Crystal & Space group & Case & lab value & Theory & Remark & Result \\
\hline
Ni5Si & P-62m & Ag substituting for Ni (next to 9 Ni and 3 Si), 1 in 30 & - & DFT-PBEsol & - & lattice constant a 4.270 Å; lattice constant c 4.005 Å; mean distance from the doped site to its 12 nearest neighbours 2.529 Å; change in volume per atom 1.873 % \\
CsLiTeCl$_{6}$ & #149 & - & - & DFT (r2SCAN) & - & bulk modulus 15 GPa \\
Ca6ZnGa & I4/mmm & - & - & DFT (r2SCAN) & - & lattice constant a 5.296 Å; lattice constant c 18.97 Å; density 2.344 g/cm³; mean distance to the nearest neighbour 3.314 Å; shortest distance between two atoms 3.170 Å \\
Ti$_{2}$AlC & #160 & - & - & DFT (r2SCAN) & - & density of states within about 0.2 eV of the Fermi level 0.338 states/eV per atom; mean Fermi velocity 4.337 10⁵ m/s \\
FeOCl-type ZrNCl & - & sheet, 1-layer slab & bulk ZrNCl (R-3m): band gap 3.0 eV & GW (G0W0 from r2SCAN) & - & calculated band gap 3.44 eV \\
Sn$_4$PbHgTeSSe$_4$ & Cmmm & - & - & PET-MAD-S 1.6 (machine-learned potential) & doubtful: the cell and its end members may not have kept one structure & energy of mixing from Pb2Sn4TeSSe4 and Hg2Sn4TeSSe4 in the Cmmm structure -1.498 meV/atom \\
LuCuO$_{3}$ & #62 & - & - & DFT (r2SCAN) & - & mean electron effective mass 1.21 electron masses \\
HfNbMn$_{2}$ & #225 & - & - & DFT-PBEsol & - & bulk modulus 206 GPa \\
PtAu & #129 & - & - & HSE12s & - & density of states within about 0.2 eV of the Fermi level 0.506 states/eV per atom; mean Fermi velocity 6.949 10⁵ m/s \\
Ta3Si & I-4 & (110) surface, 14.4 Å film & - & DFT-PBEsol & - & work function 3.93 eV \\
RuPdGa2 & Fm-3m & (110) surface, 10.7 Å film & - & HSEsol & doubtful: it includes the strain energy of another functional's geometry & surface energy 1.47 J/m² \\
CoGa$_{2}$Al$_{6}$ & #157 & neutral point defect V$_{\mathrm{Ga}}$, 54-atom supercell, referenced to the pure elements & - & hybrid DFT (HSE06) & doubtful: it includes the strain energy of another functional's geometry & formation energy 1.66 eV \\
Zr$_{4}$N & - & (110) film, approximately 11 Å thick, with Hf on the outermost Zr sites & - & HSEsol & - & calculated band gap 0.00 eV \\
Ca2Pt2Cd & Immm & (010) surface, 8.7 Å film & - & PET-OMat-S (machine-learned potential) & - & surface energy 0.93 J/m² \\
Sc$_{2}$C$_{3}$N$_{6}$ & #155 & - & - & DFT (r2SCAN) & - & bulk modulus 96 GPa \\
AgInSeTe & #9 & - & - & LAK & doubtful: it includes the strain energy of another functional's geometry & formation energy -0.51 eV per atom \\
SrIrCoO$_{6}$ & #149 & - & - & DFT (r2SCAN) & - & bulk modulus 108 GPa \\
CaLa$_{2}$HfO$_{6}$ & #14 & point defect Na$_{\mathrm{Ca}}$, substitution level 1/4 & - & DFT (r2SCAN) & - & net spin moment of the cell 1 μB; largest spin moment on one atom 0.078 μB \\
(0001) rhombohedral In$_{2}$O$_{3}$ surface & - & d$_{slab}$ = 9.7 Å & In2O3 (Ia-3): electron affinity 4.5 eV & DFT-PBEsol & - & electron affinity 5.17 eV \\
Cs$_{2}$ZnSnTeSe$_{3}$ & #8 & - & - & GAM & - & hole mass (harmonic mean over directions) 0.683 m_e; energy of mixing from Cs2ZnSnTe4 and Cs2ZnSnSe4 in the I-42m structure 8.184 meV/atom \\
Y8S7 & I4/mmm & neutral S vacancy (site 3 of 3), 30-atom cell, S-rich & - & r2SCAN+SOC & doubtful: it includes the strain energy of another functional's geometry & formation energy 4.53 eV \\
Ga5AlP4As2 & Pm & Si substituting for P (site 1 of 4), 1 in 8 & - & PET-OMAD-S+D3(BJ) (machine-learned potential) & - & substitution energy 1.51 eV \\
(010) Sc$_{6}$NiGa$_{5}$ surface & #65 & d$_{slab}$ = 6.9 Å & - & BEEF-vdW & doubtful: it includes the strain energy of another functional's geometry & surface energy 1.18 J/m² \\
(10$\bar{1}$0) CsInBr$_{3}$ surface & #148 & d$_{slab}$ = 9.4 Å & - & DFT (r2SCAN) & - & electron affinity 3.85 eV \\
(100) AgIn$_{4}$ surface & #87 & d$_{slab}$ = 10.3 Å & - & DFT (r2SCAN) & doubtful: it includes the strain energy of another functional's geometry & surface energy 0.44 J/m² \\
anti-ThCr2Si2-type La$_{2}$BiO$_{2}$ & - & point defect Ta$_{\mathrm{Bi}}$, substitution level 1/5 & - & DFT (LDA) & doubtful: it includes the strain energy of another functional's geometry & substitution energy 5.68 eV \\
PtTeSe$_{4}$ & #12 & - & - & HSE06+D3(BJ) & - & density of states within about 0.4 eV of the Fermi level 0.240 states/eV per atom \\
KLiAgVO4 & I-4 & - & - & hybrid DFT (HSE06) & - & hole mass (harmonic mean over directions) 4.524 m_e; energy of mixing from KAg2VO4 and KLi2VO4 in the I-42m structure -19.72 meV/atom \\
TaNbWSi6 & Fmm2 & (100) surface, 9.2 Å film & - & DFT-PBEsol & - & surface energy 2.33 J/m² \\
(110) ScNiSn surface & #216 & d$_{slab}$ = 6.5 Å & - & DFT (r2SCAN) & - & mean distance to the nearest neighbour 2.539 Å; distance between the film's outermost nuclei 4.359 Å; shortest distance between two atoms 2.496 Å \\
Ba6Ni5O15 & R32 & Ag substituting for Ni (site 2 of 3), 1 in 5 & - & PBE0 & doubtful & calculated widest gap near the Fermi level 2.504 eV \\
(100) YbAu$_{2}$Si$_{2}$ surface & #139 & d$_{slab}$ = 6.4 Å & - & DFT (r2SCAN) & - & mean distance to the nearest neighbour 2.561 Å; distance between the film's outermost nuclei 4.693 Å; shortest distance between two atoms 2.336 Å \\